At the r²SCAN+SOC level, conduction-band electrons in C2H4AgN5O5 [Cc] (remark: The electrons are so heavy that they may hop rather than move in bands, which the calculation assumes) shows a Seebeck coefficient (1e+18 cm⁻³ doping, 300 K) of -777 μV K⁻¹, a Seebeck coefficient (1e+19 cm⁻³ doping, 300 K) of -579 μV K⁻¹, a Seebeck coefficient (1e+20 cm⁻³ doping, 300 K) of -380 μV K⁻¹ and a Seebeck coefficient (1e+21 cm⁻³ doping, 300 K) of -180 μV K⁻¹.

At the DFT (r2SCAN) level, CaGa2P2 [P6_3/mmc] (at 300 K) shows a phonon frequency below which 50% of the heat is carried for a grain size of 100 nm of 96 1/cm and a phonon frequency below which 90% of the heat is carried for a grain size of 100 nm of 192 1/cm.

According to r²SCAN+SOC, p-type conduction in monoclinic copper germanium sulfide (remark: The undoped crystal's own electrons and holes change the coefficient by 10 μV/K or more up to 10¹⁹ per cm³ at 600 K and up to 10¹⁹ at 900 K, and the second set's often at heavier doping and lower temperature too. Those values, of which some even have their sign reversed, hang on the gap, and on giving electrons and holes the same relaxation time. r2SCAN usually makes a gap too narrow. HSE06 gives these bands a gap of 1.20 eV) has a max. power factor/τ (Seebeck magnitude ≥ 100 μV/K, T = 300 K) of 16 ×10¹⁰ W/(m K² s).

According to DFT (r2SCAN), SrBPO5 (strontium borophosphate) [P3_121] has a largest phonon frequency in the Brillouin zone of 1269 1/cm, a maximum longitudinal phonon frequency at the Gamma point of 1269 1/cm, an average phonon frequency ⟨ω⟩ of 538 1/cm, a Debye temperature from the mean lattice vibrational frequency of 1033 K, a maximum phonon gap of 42 1/cm and a phonon zero-point energy E_ZP of 100.1 meV/atom.

According to HSE06+SOC, As4Sn3 [P-43m] has an intrinsic electrical conductivity divided by the relaxation time at 600 K of 0.00034 ×10¹⁸ per Ω m s and an intrinsic electrical conductivity divided by the relaxation time at 900 K of 0.022 ×10¹⁸ per Ω m s.

According to HSE06+SOC, electrons in YScO3 [Imma] has a Seebeck coefficient (1e+18 cm⁻³ doping, 300 K) of -432 μV K⁻¹, a Seebeck coefficient (1e+19 cm⁻³ doping, 300 K) of -240 μV K⁻¹, a Seebeck coefficient (1e+20 cm⁻³ doping, 300 K) of -84 μV K⁻¹ and a Seebeck coefficient (1e+21 cm⁻³ doping, 300 K) of -37 μV K⁻¹.

According to DFT (r2SCAN), C3Ta2Ti [Immm] has a Ti phonon band center of 263 1/cm, a Ta phonon band center of 149 1/cm and a C phonon band center of 605 1/cm.

At the r²SCAN+U level, CuMn2O8P2 [P-1] (at 600 K) shows a third-order force as a percentage of the second-order force for classical thermal displacements of 20, a Γ_4ph as a percentage of Γ_total for heat-carrying phonons of 15 and a tunnelling contribution as a percentage of thermal conductivity of 13.

At the DFT (r2SCAN) level, F2Ge2O3 [P-1] (at 600 K) shows a κ_L,a of 4.0 W/m-K, a lattice thermal conductivity along [010] of 4.7 W/m-K and a κ_lat (c axis) of 4.1 W/m-K.

According to r²SCAN+rVV10, NaOH (sodium hydroxide) [P2_1/m] has an atomic volume of 10 Å³/atom. As measured, it has a volume of 10.98 Å³/atom (diffraction).

At the r²SCAN+U level, La2Mo2O7 [Pnnm] (remark: without LO-TO splitting) shows a highest Γ-point phonon frequency of 720 1/cm.

According to DFT (r2SCAN), DyAl3(BO3)4 [R32] (at 300 K) has a lattice component of thermal conductivity (κ_l) of 10 W/m-K, an isotopically pure lattice thermal conductivity of 10 W/m-K, a lattice thermal conductivity at a grain size of 100 nm of 7.5 W/m-K, a phonon thermal diffusivity D_ph of 3.7 mm²/s, an isochoric heat capacity per unit volume of 2.69 MJ/(m³ K) and a heat-capacity-weighted anharmonic phonon linewidth as a percentage of frequency of 1.0.